DFT results

orthorhombic CoRhIn4 (No. 47), superlattice, 1/1 stacking | r²SCAN | computed band gap E_g: 0.00 eV
chalcopyrite CuAlS2 (No. 122) | r2SCANh | computed band gap E_g: 3.03 eV; vs experiment: band gap 3.5 eV (chalcopyrite, direct)
trigonal ZrNiCuAl (No. 164) | HSE | computed band gap E_g: 0.00 eV
tetragonal YGaSiGe (No. 123), superlattice, 1/1 stacking | GGA-PBEsol | computed band gap E_g: 0.00 eV
tetragonal ordered PtIn0.5Ga0.5Si (No. 115), superlattice, 1/1 stacking | HSE | computed band gap E_g: 0.00 eV
monoclinic ordered Ba0.5Ca0.5Se0.5Te0.5 (No. 11) | sX-LDA | computed band gap E_g: 1.90 eV
tetragonal CaPd2GeSi (No. 107) | r²SCAN | computed band gap E_g: 0.00 eV
cubic Sr2RuNbO6 (No. 225) | SCAN | computed band gap E_g: 0.00 eV
triclinic Li3AgH4Se2S2 (No. 1), superlattice, 1/1 stacking | optB88-vdW | computed band gap E_g: 2.45 eV
trigonal HfVSe4 (No. 164), superlattice, 1/1 stacking | HSE06+D3(BJ) (remark: doubtful) | computed band gap E_g: 0.26 eV
HfTaCr4 (F-43m) | TM | computed band gap E_g: 0.00 eV
tetragonal Ti4ZnRh (No. 123), superlattice, 1/1 stacking | HSE | computed band gap E_g: 0.00 eV
orthorhombic V4MoWMnFe (No. 25), superlattice, 1/1 stacking | HSE | computed band gap E_g: 0.00 eV
hexagonal ordered AlAs0.5P0.5 (No. 187), superlattice, 1/1 stacking | HSE | computed band gap E_g: 0.00 eV
hexagonal MnCdSe2 (No. 187), superlattice, 2/2 stacking | r²SCAN (remark: not the ground state) | computed band gap E_g: 0.46 eV
CuCNSe (P63mc) | GGA-PBEsol | computed band gap E_g: 1.82 eV
tetragonal ordered Hf0.5Zr0.5NiSi2 (No. 99) | r2SCAN+rVV10 | computed band gap E_g: 0.00 eV
monoclinic Ni2GaSnAl (No. 13), superlattice, 2/2 stacking | HSE12s | computed band gap E_g: 0.00 eV
tetragonal AgGaSe2 (No. 115) | HSE | computed band gap E_g: 0.89 eV; vs experiment: AgGaSe2 (I-42d): band gap 1.79 eV (single crystal, 80 K, optical absorption edge)
tetragonal BeGa2Te4 (No. 82) | HSE | computed band gap E_g: 1.62 eV
orthorhombic CuBSeS (No. 24), superlattice, 1/1 stacking | evGW0@PBEsol | computed band gap E_g: 2.30 eV
trigonal NaCuMnTeSe (No. 156), superlattice, 1/1 stacking | PBEsol+U+SOC | computed band gap E_g: 0.00 eV
orthorhombic ordered Pd2AgZn0.5Hg0.5 (No. 51), superlattice, 2/2 stacking | HSE | computed band gap E_g: 0.00 eV
trigonal MgYCuAs2 (No. 156) | HSE12s | computed band gap E_g: 0.84 eV
orthorhombic YTaO4 (No. 36) | HSE | computed band gap E_g: 5.13 eV; vs experiment: YTaO4 (phase not stated): optical gap 5.2 eV (luminescence excitation spectrum)
tetragonal MoPd2 (No. 139) | SG4 | computed band gap E_g: 0.00 eV
tetragonal Ti2Ta2NbWCo2 (No. 115), superlattice, 1/1 stacking | HSE | computed band gap E_g: 0.00 eV
tetragonal CaLaSe2 (No. 123) | HSE | computed band gap E_g: 0.00 eV
monoclinic ordered Rb0.5K0.5O (No. 12), superlattice, 2/2 stacking | PBE0 | computed band gap E_g: 4.62 eV
tetragonal Zr2Ta2FeCo (No. 89), superlattice, 2/2 stacking | MS0 | computed band gap E_g: 0.00 eV
triclinic BeAlGaTe4 (No. 1), superlattice, 2/2 stacking | DFT-LDA | computed band gap E_g: 1.00 eV
Pb5SnS6 (P4/mmm) | HISS | computed band gap E_g: 0.51 eV